First-principles data

With r2SCAN meta-GGA, we obtain for orthorhombic LaIr2B2 (lanthanum iridium boride) (Fddd) a G of 60 GPa and a Young's modulus of 163 GPa. Calculations on CuMg7O8 (P4/mmm) with r2SCAN+U yield a G of 107 GPa and a Young's modulus of 265 GPa. With r2SCAN+U, we obtain for monoclinic Ba2Cr2Ti4O13 (barium chromium titanium oxide) (C2/m) a G of 75 GPa and a Young's modulus of 192 GPa. With r2SCAN+U, we obtain for monoclinic Ca6AlCr3Si6O24 (C2/c) a G of 98 GPa and a Young's modulus of 246 GPa. With r2SCAN+U+rVV10, we obtain for O1-CoO2 a G of 44 GPa and a Young's modulus of 111 GPa. Calculations on monoclinic Zr-Mn compound Zr6Mn7 (C2/m) with r2SCAN+rVV10 yield a G of 59 GPa and a Young's modulus of 144 GPa. Calculations on orthorhombic Li-Ca-Ga compound Li3CaGa2 (Cmcm) with GGA-PBEsol yield a G of 21 GPa and a Young's modulus of 52 GPa. With GGA-PBEsol, we obtain for ScNi2In (Fm-3m) a G of 60 GPa and a Young's modulus of 156 GPa. Calculations on orthorhombic Mo2C with r2SCAN meta-GGA yield a G of 156 GPa and a Young's modulus of 401 GPa. When Mo2C (Pbcn) is measured, the shear modulus is 139 GPa (ultrasonic pulse-echo) and the Young's modulus is 351 GPa (ultrasonic pulse-echo). Calculations on Ba2CuSi2O7 (P-421m) with r2SCAN+U yield a G of 43 GPa and a Young's modulus of 112 GPa. Calculations on tetragonal BaS3 (barium sulfide) (P-421m) with r2SCAN+rVV10 yield a G of 26 GPa and a Young's modulus of 65 GPa. With r2SCAN meta-GGA, we obtain for DyCu3S3 (R-3) a G of 39 GPa and a Young's modulus of 101 GPa. Calculations on V4SiN3 (P63/mmc) with GGA-PBEsol yield a G of 116 GPa and a Young's modulus of 304 GPa. Calculations on gamma-Sn3N4 with r2SCAN+rVV10 yield a G of 108 GPa and a Young's modulus of 272 GPa. When it is measured, the shear modulus is 64 GPa (γ, spinel, nanoindentation). Calculations on rhombohedral PbNiF6 (lead nickel fluoride) (R-3) with r2SCAN meta-GGA yield a G of 27 GPa and a Young's modulus of 63 GPa. Calculations on rhombohedral ZnMnF6 (zinc manganese fluoride) (R-3) with r2SCAN+U yield a G of 34 GPa and a Young's modulus of 78 GPa. With r2SCAN+U, we obtain for CuVO(SeO3)2 (P21/c) a G of 21 GPa and a Young's modulus of 52 GPa. Calculations on monoclinic Cs2Tb6N2Te7 (C2/m) with r2SCAN+rVV10 yield a G of 18 GPa and a Young's modulus of 46 GPa. Calculations on trigonal Cr2S3 with r2SCAN meta-GGA yield a G of 55 GPa and a Young's modulus of 132 GPa. Calculations on orthorhombic MgCrFe2B4 (magnesium chromium iron boride) (Pmmm) with GGA-PBEsol yield a G of 134 GPa and a Young's modulus of 326 GPa. Calculations on GaCrO3 (R-3) with r2SCAN meta-GGA yield a G of 107 GPa and a Young's modulus of 278 GPa. Calculations on double perovskite La2FeCrO6 (P21/c) with r2SCAN+U yield a G of 91 GPa and a Young's modulus of 234 GPa. With r2SCAN meta-GGA, we obtain for ScNi4P3 (Pnma) a G of 81 GPa and a Young's modulus of 208 GPa. Calculations on TmCuO2 (R-3m) with r2SCAN meta-GGA yield a G of 40 GPa and a Young's modulus of 111 GPa. With r2SCAN meta-GGA, we obtain for monoclinic CsW(PO4)2 (C2/m) a G of 24 GPa and a Young's modulus of 60 GPa. With r2SCAN meta-GGA, we obtain for orthorhombic Ag2AsSe3 (Imm2) a G of 9 GPa and a Young's modulus of 24 GPa. Calculations on LiNbO3-type MgTiO3 (R3c) with r2SCAN meta-GGA yield a G of 90 GPa and a Young's modulus of 230 GPa. With r2SCAN+rVV10, we obtain for rhombohedral Bi10Se3 (bismuth selenide) (R-3m) a G of 19 GPa and a Young's modulus of 50 GPa. Calculations on gillespite-type CaCrSi4O10 with r2SCAN+U yield a G of 38 GPa and a Young's modulus of 102 GPa. With r2SCAN meta-GGA, we obtain for YCu4Si2 (Cmmm) a G of 68 GPa and a Young's modulus of 173 GPa. Calculations on Ba4FeIrO8 (Cmmm) with r2SCAN meta-GGA yield a G of 46 GPa and a Young's modulus of 119 GPa. With GGA-PBEsol, we obtain for NaCl-type ThN a G of 91 GPa and a Young's modulus of 237 GPa.